First-principles data

Ge3Si2C (Imm2) by LDA -> volume 17.1 Å³ per atom
ordered GaP0.8As0.2 (Cm) by PBEsol -> volume 20.6 Å³ per atom
TiMo3CN3 (P3m1) by MACE-MPA-0 (machine-learned potential) -> volume 10.1 Å³ per atom
IrO2 (Pa-3) by PBEsol -> volume 9.6 Å³ per atom; vs observed: IrO2 (P42/mnm): volume = 10.68 Å³/atom (diffraction)
Cu7Ni5Al4 (P-43m) by r²SCAN -> volume 11.6 Å³ per atom
Ta2O5 (Cmmm) by PET-MAD-S 1.6 (machine-learned potential) -> volume 13.8 Å³ per atom; vs observed: Ta2O5 (Pmmm): volume = 12.73 Å³/atom (diffraction)
Hf3NbTi4Si8 (Pmm2) by PET-OMat-S (machine-learned potential) -> volume 16.1 Å³ per atom
AgSe (C2/c) by LDA -> volume 19.9 Å³ per atom
ordered Al0.25In0.75P0.5As0.5 (P1) by r²SCAN -> volume 25.6 Å³ per atom
ordered Si0.375Ge0.625 (P-43m) by PET-MAD-S 1.6 (machine-learned potential) -> volume 21.8 Å³ per atom
ordered SrHf0.25Ti0.25Zr0.5O3 (P4/m) by MACE-MPA-0 (machine-learned potential) -> volume 13.8 Å³ per atom
ordered ZnSn0.5Si0.5N2 (Pc) by MACE-MPA-0 (machine-learned potential) -> volume 12.3 Å³ per atom
Ba3Cd2Sb4 (C2/m) by SevenNet-0 (machine-learned potential) -> volume 36.5 Å³ per atom; vs observed: volume = 34.31 Å³/atom (120 K, diffraction)
SnBiSbTe4 (R3m) by rev-vdW-DF2 -> volume 33.4 Å³ per atom
Fe2NiPt5 (I4/mmm) by EAM (force field) -> volume 13.4 Å³ per atom
Mg2Pb (Fm-3m) by MACE-MPA-0 (machine-learned potential) -> volume 27.5 Å³ per atom; vs observed: volume = 26.62 Å³/atom (diffraction)
Cs2Y2Hg2SeS5 (Amm2) by r²SCAN -> volume 29.7 Å³ per atom
SnGeCSi2 (Cm) by LDA -> volume 18.0 Å³ per atom
FeB-type ZrSi by PET-OMAD-S (machine-learned potential) -> volume 17.3 Å³ per atom; vs observed: volume = 17.41 Å³/atom (diffraction)
ordered InP0.6As0.4 (Cm) by PBE -> volume 27.7 Å³ per atom
AuCu3-type LaPb3 by PBEsol -> volume 29.1 Å³ per atom; vs observed: volume = 29.52 Å³/atom (diffraction)
NiZnGa4 (C2/m) by PBEsol -> volume 16.1 Å³ per atom
TiMoS4 (Cm) by PBE+D3(BJ) -> volume 17.3 Å³ per atom
zinc-blende Si0.5Ge0.5 by LDA -> volume 21.1 Å³ per atom
Hf2SSe3 (Pm) by MACE-MPA-0+D3(BJ) (machine-learned potential) -> volume 23.3 Å³ per atom
monoclinic Ga2S3 by PET-OMAD-S (machine-learned potential) -> volume 21.3 Å³ per atom; vs observed: volume = 21.34 Å³/atom (294 K, diffraction)
ordered Mg1.5Cd0.5H3F (Amm2) by SevenNet-0 (machine-learned potential) -> volume 11.4 Å³ per atom
CdI2-type MgI2 (P-3m1) by MACE-MPA-0+D3(BJ) (machine-learned potential) -> volume 34.0 Å³ per atom; vs observed: volume = 34.18 Å³/atom (150 K, diffraction)
CsHgBr3 (Pm-3m) by PBEsol (remark: doubtful) -> volume 34.1 Å³ per atom; vs observed: volume = 38.42 Å³/atom (diffraction)
hexagonal close-packed Pd by optB86b-vdW -> volume 15.0 Å³ per atom; vs observed: Pd (Fm-3m): volume = 14.75 Å³/atom (diffraction)
Y2Sc2In2GaN7 (Imm2) by r²SCAN -> volume 12.5 Å³ per atom
ordered Sn0.25Si0.75 (P3m1) by GFN1-xTB (tight binding) -> volume 24.1 Å³ per atom